{"compound": "Cu2CrO5", "space_group": "I41/a", "method": "r2SCAN+U", "cell volume per atom [A^3/atom]": 11.4}
{"compound": "As2Te3", "space_group": "#14", "method": "r2SCAN+rVV10", "magnetization M [Bohr magnetons per atom]": 0.00}
{"compound": "In2SiO3", "space_group": "#36", "method": "r2SCAN meta-GGA", "magnetization M [Bohr magnetons per atom]": 0.00}
{"compound": "Ca7Ni13", "space_group": "#187", "method": "r2SCAN meta-GGA", "incompressibility [GPa]": 92}
{"compound": "Ca3SiO", "space_group": "#62", "method": "r2SCAN meta-GGA", "magnetization M [Bohr magnetons per atom]": 0.00}
{"compound": "LaLuMg2", "space_group": "Fm-3m", "method": "r2SCAN meta-GGA", "cell volume per atom [A^3/atom]": 28.5}
{"compound": "MnSi", "space_group": "#123", "method": "r2SCAN meta-GGA", "cell volume per atom [A^3/atom]": 11.8, "measured": "MnSi (P213): volume 11.82 Å³/atom (diffraction)"}
{"compound": "Y2BiNiO6", "space_group": "#1", "method": "r2SCAN+U+rVV10", "magnetization M [Bohr magnetons per atom]": 0.00}